Computed values

HSE06@PBE gives a neutral Vac<sub>O</sub> center (site 1 of 4) in trigonal ordered Mg<sub>0.25</sub>Zn<sub>0.75</sub>O (space group P3m1) (32 atoms/cell) a calculated largest energy gap near the Fermi level of 2.038 eV and a calculated occupied-unoccupied gap of 2.038 eV. As measured, Mg0.25Zn0.75O (alloy, wurtzite, P63mc) has a band gap of 3.8 eV (film, 300 K, optical absorption). PBE+D3(BJ) predicts that Cl substituting for S (site 1 of 3) in Hf2ZrS6 (space group P-3m1) (1 in 24) has a calculated largest energy gap near the Fermi level of 0.684 eV and a calculated occupied-unoccupied gap of 0.000 eV. r²SCAN gives a Ga<sub>Al</sub> center (next to 4 As) in tetragonal Al<sub>3</sub>PAs<sub>2</sub> (space group I-4m2) (substituted fraction x = 1/15) a calculated largest energy gap near the Fermi level of 1.782 eV and a calculated occupied-unoccupied gap of 1.782 eV. PBEsol predicts that monoclinic TiSiN<sub>2</sub>O (space group Cc) has a calculated largest energy gap near the Fermi level of 2.514 eV and a calculated occupied-unoccupied gap of 2.514 eV. HSE06@PBE gives a Cd<sub>Hg</sub> center (site 2 of 2) in monoclinic ordered Zn<sub>0.5</sub>Hg<sub>0.5</sub>S (space group Cm) (substituted fraction x = 1/9) a calculated largest energy gap near the Fermi level of 1.607 eV and a calculated occupied-unoccupied gap of 1.607 eV. HSE06+D3(BJ) gives a neutral Vac<sub>Al</sub> center in rhombohedral Ga<sub>5</sub>AlAs<sub>6</sub> (space group R3) (48 atoms/cell) a calculated largest energy gap near the Fermi level of 0.704 eV, a calculated occupied-unoccupied gap of 0.000 eV and a largest local spin magnetic moment μ<sub>spin</sub> of 0.088 μ_B. LAK predicts that a neutral Vac<sub>As</sub> center (site 1 of 5) in monoclinic ordered In<sub>0.4</sub>Al<sub>0.6</sub>As (space group Cm) (30 atoms/cell) has a calculated largest energy gap near the Fermi level of 0.438 eV and a calculated occupied-unoccupied gap of 0.000 eV. B3LYP predicts that Se substituting for Te in chalcopyrite CuGaTe2 (space group I-42d) (1 in 16) has a calculated largest energy gap near the Fermi level of 1.456 eV and a calculated occupied-unoccupied gap of 1.456 eV. When undoped CuGaTe2 (chalcopyrite, I-42d) is measured, the band gap is 1.23 eV. HSEsol gives a neutral Vac<sub>Sn</sub> center (site 1 of 2) in orthorhombic ordered Sn<sub>0.75</sub>Ge<sub>0.25</sub>O<sub>2</sub> (space group Cmmm) (48 atoms/cell) a calculated largest energy gap near the Fermi level of 1.645 eV, a calculated occupied-unoccupied gap of 0.000 eV, a total magnetic moment per cell of 4 μ_B and a largest local spin magnetic moment μ<sub>spin</sub> of 0.554 μ_B. HSE06 predicts that As substituting for Sb in alpha-Cs3Sb2Cl9 (space group P321) (1 in 4) has a calculated largest energy gap near the Fermi level of 2.923 eV and a calculated occupied-unoccupied gap of 2.923 eV. As measured, undoped Cs3Sb2Cl9 (P321) has an optical gap of 2.86 eV (single crystal, 295 K, UV-vis absorption edge). PBE+D3(BJ) gives a Se<sub>I</sub> center (next to 2 Cd) in orthorhombic ordered Cd<sub>0.5</sub>Mg<sub>0.5</sub>BrI (space group Pmm2) (substituted fraction x = 1/8) a calculated largest energy gap near the Fermi level of 1.882 eV and a calculated occupied-unoccupied gap of 0.000 eV. HSE06@PBE predicts that a neutral Si<sub>Sn</sub> center in orthorhombic Si<sub>3</sub>Ge<sub>2</sub>Sn (space group Imm2) (30 atoms/cell) has a calculated largest energy gap near the Fermi level of 0.794 eV and a calculated occupied-unoccupied gap of 0.794 eV. PBE predicts that Se substituting for S (site 3 of 4) in WMo3S8 (space group Pmm2) (1 in 16) has a calculated largest energy gap near the Fermi level of 0.776 eV and a calculated occupied-unoccupied gap of 0.776 eV. LDA gives Mg4Cd8Zn8TeS19 (space group R3m) a calculated largest energy gap near the Fermi level of 1.245 eV and a calculated occupied-unoccupied gap of 1.245 eV. PBE gives an I<sub>S</sub> center (next to 3 W) in trigonal ordered W<sub>0.5</sub>Mo<sub>0.5</sub>SSe (space group P3m1) (+1.5% biaxial strain in the (0001) plane, 1/8 doping) a calculated largest energy gap near the Fermi level of 0.537 eV and a calculated occupied-unoccupied gap of 0.000 eV. Experimentally, W0.5Mo0.5SSe (alloy, P63/mmc) has an optical gap of 1.74 eV (nanostructure, UV-Vis absorbance). PBEsol predicts that a neutral Li interstitial in Li16Nb2N8O (space group R-3) (27-atom cell) has a calculated largest energy gap near the Fermi level of 3.127 eV and a calculated occupied-unoccupied gap of 0.000 eV. HSE06 predicts that Ge2TiSiN4O2 (space group P1) has a calculated largest energy gap near the Fermi level of 4.226 eV and a calculated occupied-unoccupied gap of 4.226 eV. PBE predicts that a Si<sub>Ga</sub> center in rhombohedral InGaO<sub>3</sub> (space group R-3) (Si doping level: 12.5%) has a calculated largest energy gap near the Fermi level of 1.585 eV and a calculated occupied-unoccupied gap of 0.000 eV. In the lab, undoped InGaO3 (β-Ga2O3 type, C2/m) shows a band gap of 3.3 eV (approximate). PBE predicts that a Sb<sub>Se</sub> center in rhombohedral ordered PbS<sub>0.5</sub>Se<sub>0.5</sub> (space group R-3m) (substituted fraction x = 1/7) has a calculated largest energy gap near the Fermi level of 0.374 eV and a calculated occupied-unoccupied gap of 0.000 eV. When undoped PbS0.5Se0.5 (alloy, Fm-3m) is measured, the band gap is 0.33 eV (300 K). HSE06 predicts that a neutral Vac<sub>O</sub> center (site 4 of 5) in B-type Sc<sub>2</sub>O<sub>3</sub> (space group C2/m) (30 atoms/cell) has a calculated largest energy gap near the Fermi level of 2.935 eV and a calculated occupied-unoccupied gap of 1.960 eV. When undoped Sc2O3 (Ia-3) is measured, the band gap is 5.9 eV (single crystal). PBEsol+D3(BJ) predicts that a Si<sub>B</sub> center in zinc-blende BAs (substituted fraction x = 1/27) has a calculated largest energy gap near the Fermi level of 1.036 eV and a calculated occupied-unoccupied gap of 0.000 eV. In the lab, undoped BAs (zincblende, F-43m) shows a band gap of 1.83 eV (single crystal, UV-Vis transmission). optB88-vdW gives a neutral H<sub>i</sub> center in monoclinic BaCuB<sub>2</sub>O<sub>5</sub> (space group C2) (27 atoms/cell) a calculated largest energy gap near the Fermi level of 2.283 eV and a calculated occupied-unoccupied gap of 0.000 eV. AM05 predicts that a neutral Se vacancy (next to 3 Mg and 1 Zn) in MgZnSe2 (space group R3m) (28-atom cell) has a calculated largest energy gap near the Fermi level of 1.705 eV and a calculated occupied-unoccupied gap of 1.705 eV. HSE06 predicts that monoclinic SnGe<sub>2</sub>SeTe<sub>2</sub> (space group Cm) has a calculated largest energy gap near the Fermi level of 0.623 eV and a calculated occupied-unoccupied gap of 0.623 eV.